Calculated properties

Formula & Symmetry & Case & Theory & Volume [Å³ per atom] & experimental value \\
\hline
NiCu$_{3}$ & No. 47 & -2.4% biaxial strain in the (001) plane & MACE-MPA-0 (machine-learned potential) & 11.4 & - \\
ScRh$_{6}$C$_{2}$Se$_{2}$ & No. 6 & +2% biaxial strain in the (010) plane & PBEsol & 14.2 & - \\
Bi1 Ge1 Sb1 Te4 & I-4m2, tetragonal & - & r2SCAN & 32.9 & - \\
Ca$_{3}$In$_{2}$Bi$_{4}$ & No. 58 & - & SevenNet-0 (machine-learned potential) & 33.0 & - \\
CdZn$_{5}$S$_{6}$ & No. 156 & - & PBE+D3 & 20.3 & - \\
Nb3MoO6 & R3 & +0.5% biaxial strain in the (0001) plane & PBEsol & 11.2 & - \\
MgZnO$_{2}$ & No. 156 & - & MACE-MPA-0 (machine-learned potential) & 12.3 & - \\
zinc-blende GaAs & F-43m & - & PET-OMAD-S (machine-learned potential) & 22.7 & volume = 22.59 Å³/atom (diffraction) \\
InGa$_{3}$O$_{6}$ & No. 8 & -1.6% biaxial strain in the (100) plane & PBEsol & 11.3 & - \\
LaSm & No. 166 & - & PBE & 37.2 & - \\
TiSi$_{2}$O$_{6}$ & No. 21 & at 3 GPa & SevenNet-0 (machine-learned potential) & 15.6 & - \\
Cd$_{2}$SSe & No. 187 & - & PBEsol & 21.4 & - \\
FeIr$_{2}$Ni & No. 187 & - & PBEsol & 12.5 & - \\
Pb$_{2}$SSe & No. 47 & - & LAK & 29.7 & - \\
Pb$_{2}$ZrTiO$_{6}$ & No. 25 & +1.5% biaxial strain in the (010) plane & LDA+U & 13.4 & - \\
VHfSiN & R3m & - & PBEsol & 12.9 & - \\